According to r²SCAN, tetragonal Rh5CrSc2B2 (space group P4/mbm) has a mean atomic volume of 13 Å³/atom. In the lab, it shows a volume of 13.33 Å³/atom (diffraction).
According to r²SCAN, rhombohedral Pt2PdRh4 (space group R-3m) has a shear modulus G of 114 GPa, a modulus of elasticity in tension of 298 GPa, a Poisson ratio (ν) of 0.30, a density ρ of 15 g/cm3, a bulk modulus under hydrostatic loading of 249 GPa and an A_U of 0.34.
At the r2SCAN+rVV10 level, C10H16Cl2N4O8 (space group P-1) shows a 2p-projected electron count per N site in the occupied bands of 3.4, a normalized first moment of the occupied N 2p projected density of states about the VBM of -6.00 eV, a 3p-projected electron count per Cl site in the occupied bands of 1.4 and a normalized first moment of the occupied Cl 3p projected density of states about the VBM of -7.57 eV.
According to r2SCAN+U shifted to the HSE06 gap, triclinic Fe3Pb8F24 (space group P-1) has a RI at 589 nm (49° from the c axis) of 1.83, a n(589 nm) at 47° from the b axis of 1.86 and an index of refraction at 43° to the a-axis for a wavelength of 589 nm of 1.86.
At the r²SCAN level, monoclinic Al2Zn3Sr2 (space group C2/m) shows a ħω_p of 4.31 eV, an RMS Fermi velocity of 6.47 ×10⁵ m/s, a resistivity–mean free path product (ρλ) of 18.6 ×10⁻¹⁶ Ω m², a minimum plasma energy ħω_p of 3.23 eV, a largest principal value of ω_p of 4.83 eV and a product of resistivity and electron mean free path along the most favourable axis of 15.2 ×10⁻¹⁶ Ω m².
At the r2SCAN+rVV10 level, C10H7ClN4 (space group P-1) shows an energy above the hull (EAH) of 320 meV per atom, a cohesive energy E_c of 5.13 eV atom⁻¹ and a density ρ of 1.64 g/cm3.
At the r2SCAN+rVV10 level, KCeTe2 (space group R-3m) shows a net magnetic moment μ of 0.0 μ_B/atom.
According to r2SCAN+rVV10, rhombohedral Cd2TeS (space group R3m) has a 4d-projected electron count per Cd site in the occupied bands of 10, a normalized first moment of the occupied Cd 4d projected density of states about the VBM of -8.52 eV, a 5s-projected electron count per Te site in the occupied bands of 1.9, a normalized first moment of the occupied Te 5s projected density of states about the VBM of -10.93 eV, a 5p-projected electron count per Te site in the occupied bands of 5.1 and a normalized first moment of the occupied Te 5p projected density of states about the VBM of -2.12 eV.
According to r²SCAN, Sc4Nb2Al3C3 (space group C2/c) has an electric field gradient (EFG) V_zz at niobium nuclei of 3.51 ×10²¹ V/m², a Nb quadrupolar asymmetry parameter η_Q of 0.67, an absolute value of eQV_zz/h at the niobium nucleus of 27.1 MHz and a highest ν_NQR(Nb) of 4.35 MHz.
At the HSE06 level, monoclinic C8H16N4S2 (space group C2/c) shows a calculated lowest direct bandgap of 2.67 eV and a calculated energy gap including spin-orbit interaction of 2.65 eV.
At the r²SCAN level, FeIr6Zn (space group P4/mmm) shows a product of resistivity and electron mean free path along the least favourable axis of 10.4 ×10⁻¹⁶ Ω m².
At the r²SCAN level, cubic Cu2O3 (space group Ia-3) shows a copper 3d density of states at the Fermi energy per eV per copper atom of 0.46 and an oxygen 2p density of states at the Fermi energy per eV per oxygen atom of 0.45.